1. Co2Fe4Pd3 (space group C2/m): PET-OMat-S (machine-learned potential) atomic volume 13.0 Å³ per atom
2. C6CsCu3K2 (space group C2/m): r²SCAN atomic volume 24.6 Å³ per atom
3. C6H4S4 (space group P21/c), at 4.5 GPa: r²SCAN+D3(BJ) atomic volume 11.3 Å³ per atom; vs lab value: C6H4S4 (P21/c) at ambient pressure: volume = 13.96 Å³/atom (150 K, diffraction)
4. AsFSe (space group P63mc): r²SCAN atomic volume 19.7 Å³ per atom
5. Si3Ti2V (space group Amm2), +0.5% biaxial strain in the (010) plane: AM05 atomic volume 13.6 Å³ per atom
6. Rh2Si2Y (space group I4/mmm): GGA-PBEsol atomic volume 16.0 Å³ per atom
7. Cs2Ag2ZrSe4 (space group C222): SevenNet-0+D3(BJ) (machine-learned potential) atomic volume 31.2 Å³ per atom
8. AgBGe4N4 (space group P-43m): PET-OMAD-S (machine-learned potential) atomic volume 30.0 Å³ per atom
9. wurtzite-stannite Cu2HgGeS4 (space group Pmn21), at 4 GPa: GGA-PBEsol atomic volume 18.6 Å³ per atom; vs lab value: Cu2HgGeS4 (I-42m) at ambient pressure: volume = 19.84 Å³/atom (diffraction)
10. NiCo2HfO6 (space group R3), +2.4% biaxial strain in the (0001) plane: MACE-MPA-0 (machine-learned potential) atomic volume 10.8 Å³ per atom
11. AuHf4Ni3 (space group Pm): r²SCAN atomic volume 17.0 Å³ per atom
12. Zr6CuBi2 (space group P-62m): r²SCAN-L atomic volume 22.5 Å³ per atom